DFT results

NaMnIO6 (P312) by r2SCAN+U -> lower limit of the electrochemical stability window vs. Li 3.69 V, gravimetric lithium storage capacity in the initial reduction step 143 mAh/g
Sc$_{4}$SiS$_{2}$ (Cmc2$_{1}$, no. 36), (023) face by DFT (r2SCAN) -> surface energy σ 1.14 J m⁻²
LaPdAu (Cmcm, no. 63), (111) face by DFT (r2SCAN) -> surface energy σ 0.83 J m⁻²
Zr$_{3}$Cu$_{3}$O (Fd$\bar{3}$m, no. 227), u: 3.0, double counting: fixed, bands: pbesol, kelvin: 600 by PBEsol+DMFT at 600 K with U = 3 eV and a fixed double counting, paramagnetic -> calculated paramagnetic-phase band gap from dynamical mean-field theory 0.0 eV, DMFT mass enhancement 1/Z 1.00, linear specific-heat coefficient γ (DMFT, per f.u.) 11.9 mJ/(mol K²), max. long-lived local moment m$_{z}$ (DMFT, PM phase) 0.01 μB, max. local √⟨m_z²⟩ (DMFT) 0.50 μB
BaAgTeF (P4/nmm, no. 129) by a learned potential, harmonic, on a structure that the potential relaxed and DFT didn't -> minimum optical mode frequency at Γ from a machine-learning force field (MLFF, imaginary modes negative) 43 cm-1, highest Γ-point phonon frequency without LO-TO splitting (machine-learning potential) 253 cm-1, lowest cell-doubling zone-boundary phonon frequency (MLIP, imaginary modes shown as negative) 26 cm-1, imaginary soft-mode frequency from an ML potential (most negative value, 0 if none) 0 cm-1, upper limit of the phonon spectrum predicted by an ML potential 319 cm-1, average vibrational frequency calculated with a machine-learned force field 123 cm-1
HoTiO$_{3}$Cl (C2/m, no. 12) by hybrid DFT (HSE06) (remark: 4f levels left out) -> calculated E$_{g}$ 4.92 eV
Na$_{2}$S$_{4}$O$_{6}$·2H$_{2}$O (C2, no. 5) by r2SCAN+rVV10 -> calculated E$_{g}$ 3.85 eV
ZrFe$_{4}$Ge$_{2}$ (Pnnm, no. 58) by DFT (r2SCAN) -> ΔH$_{f}$ -0.27 eV atom⁻¹
Hg$_{2}$SiSe$_{2}$S$_{2}$ (C2, no. 5) by hybrid DFT (HSE06) -> calculated E$_{g}$^dir 1.90 eV, calculated E$_{g}$ (with SOC) 1.75 eV
Zn$_{2}$VO$_{4}$ (Imma, no. 74) by r2SCAN+U -> ΔH$_{f}$ -2.02 eV atom⁻¹
Zr$_{3}$CuN (Cmcm, no. 63) by DFT (r2SCAN) -> modulus of elasticity in shear 74.5 GPa, Young's modulus E 192 GPa
B19 AuCd (Pmma) by DFT (r2SCAN) -> bulk modulus B 104 GPa
BaGeN2 (Cmce) by hybrid DFT (HSE06) -> calculated E$_{g}$^dir 3.41 eV, calculated E$_{g}$ (with SOC) 3.41 eV
double perovskite Ca$_{2}$NiWO$_{6}$ by r2SCAN+U -> maximum local magnetic moment 1.71 μB, volume magnetization μ$_{0M}$ 0.00 T, energy by which FM order is favored over the best competing order -10 meV per magnetic atom [experiment: ordered moment = 1.94 μB (for Ni, 10 K, neutron powder diffraction)]
Ge3P4 (P-43m) by DFT (r2SCAN) -> ΔH$_{f}$ 0.02 eV atom⁻¹
B2 ScPt (Pm-3m) by the RPA on the volume (on r2SCAN's orbitals) -> RPA equilibrium volume 17.66 Å³ per atom [experiment: volume = 17.48 Å³/atom (diffraction)]
Ag2CdSiTeS3 (Cm) by derived from DFT (r2SCAN) -> energy gap E$_{g}$ of the r²SCAN calculation used as input to G₀W₀ 0.99 eV
YBi(BO3)2 (R-3) by DFT (r2SCAN) -> bulk modulus B 139 GPa
MgP4 (P21/c), (100) surface by DFT (r2SCAN) -> IP 4.20 eV
GeAs$_{2}$S$_{6}$ (R3, no. 146) by HSE06, with r2SCAN's spin-orbit correction -> calculated bandgap of the PV cell absorber 1.44 eV
LiV4O5F7 (P1) by r2SCAN+U -> calculated density 3.60 g/cm3, ΔE vs. competing phases 68 meV/atom
NbCrGe (P$\bar{6}$2m, no. 189) by derived from r2SCAN and from the RPA on formation and cohesion (on r2SCAN's orbitals) -> RPA formation energy minus that of the density functional -0.01 eV atom⁻¹
Fe$_{11}$Ti$_{5}$O$_{24}$ (P1, no. 1) by r2SCAN+U -> maximum local magnetic moment 3.92 μB, volume magnetization μ$_{0M}$ 0.56 T, energy by which FM order is favored over the best competing order -91 meV per magnetic atom
Mn$_{4}$Co$_{3}$ (R$\bar{3}$, no. 148), (11$\bar{2}$0) face by DFT (r2SCAN) -> surface energy σ 2.49 J m⁻²